DFT results

Within r2SCAN shifted to the HSE06 gap, phosphoryl nitride in P3_2, #145 is found to have an ordinary refractive index at 589 nm of 1.80 and a refractive index for 589 nm light polarised parallel to the c-axis of 1.82. C18H20N2S2 in P-1, #2 was studied in r2SCAN with spin–orbit coupling, where its spin splitting ΔE_VB equals 0.00 meV, its valence-band spin-splitting strength α_v equals 0.00 eV Å, its spin-orbit-induced spin splitting in the conduction band equals 0.00 meV and its spin-splitting parameter α of the conduction band equals 0.00 eV Å. half-Heusler ScPdBi was studied in r2SCAN shifted to the HSE06 gap, where its static refractive index n(0) equals 4.67, its electronic dielectric constant equals 21.9, its n at 589 nm equals 4.46, its threshold energy for direct absorption of 1 per micrometer equals 0.59 eV, its computed offset of the absorption onset above the band gap equals 0.24 eV and its threshold energy for direct absorption of 10 per micrometer equals 1.01 eV. Within hybrid DFT (HSE06), Cs2RbAu3 in P4/mmm is found to have a computed minimum direct band gap of 1.74 eV, a computed band gap with SOC of 0.82 eV and a computed lowest direct energy gap with spin–orbit effects of 1.38 eV. SiP2S6 in R3, #146 was studied in r2SCAN+rVV10, where its silicon electric field gradient (V_zz) equals -0.25 ×10²¹ V/m² and its EFG asymmetry parameter η at the Si site equals 0.00. Within hybrid DFT (HSE06), Ca2InSbO6 in C2/m, #12 is found to have a computed band gap E_g of 3.86 eV. As measured, Ca2InSbO6 (P21/c) has a band gap of 4.5 eV (powder, diffuse reflectance). La2Mn3Si5 in P-1, #2 was studied in DFT (r2SCAN), where its maximum spin moment within an atomic sphere equals 3.18 Bohr magnetons and its relative energy of the lowest-lying non-altermagnetic spin structure (lowest altermagnet taken as zero) equals -74 meV per magnetic atom. Within r2SCAN+U+rVV10, MnUI6 in P-31m, #162 is found to have an average QTAIM atomic volume of Mn of 13.5 Å³, an average QTAIM atomic volume of U of 21.5 Å³ and an average QTAIM atomic volume of I of 48.3 Å³. Within DFT (r2SCAN), Cu2Zn2Ga in C2/m is found to have an average QTAIM atomic volume of Cu of 12.8 Å³, an average QTAIM atomic volume of Zn of 12.7 Å³ and an average QTAIM atomic volume of Ga of 14.2 Å³. Within DFT (r2SCAN), HfMnZn4 in F-43m, #216 is found to have a logarithmic volume derivative of the magnetic moment of 1.00 and an incompressibility K of 105 GPa. Ca2MgPt3Si4 in P-4m2 was studied in DFT (r2SCAN), where its imaginary part of the interband dielectric function at 3 eV equals 6.1 and its imaginary part of the interband dielectric function at 5 eV equals 7.1. Within DFT (r2SCAN), TiNiSi-type TbPdAl is found to have an electronic DOS at the Fermi energy of 0.43 per eV per atom. Hf2NiAu3 in P4mm, #99 was studied in DFT (r2SCAN), where its 5d orbital population per Hf atom (occupied states) equals 3.1, its DOS-weighted average of E − E_F over occupied Hf 5d states equals -3.24 eV, its 3d orbital population per Ni atom (occupied states) equals 8.9, its DOS-weighted average of E − E_F over occupied Ni 3d states equals -1.78 eV, its 5d orbital population per Au atom (occupied states) equals 9.5 and its DOS-weighted average of E − E_F over occupied Au 5d states equals -5.64 eV. Pd6AuIn5 in Immm, #71 was studied in DFT (r2SCAN), where its real dielectric function ε_1(633 nm) equals -5.3 and its imaginary dielectric function ε_2(633 nm) equals 4.0. Cs3NdNb2O8 in P-3m1, #164 was studied in r2SCAN shifted to the HSE06 gap, where its ordinary refractive index at 589 nm equals 1.82 and its refractive index for 589 nm light polarised parallel to the c-axis equals 1.85. BaCaGaGeN in P2_1/m, #11 was studied in DFT (r2SCAN), where its imaginary part of the interband dielectric function at 3 eV equals 11 and its imaginary part of the interband dielectric function at 5 eV equals 7.5.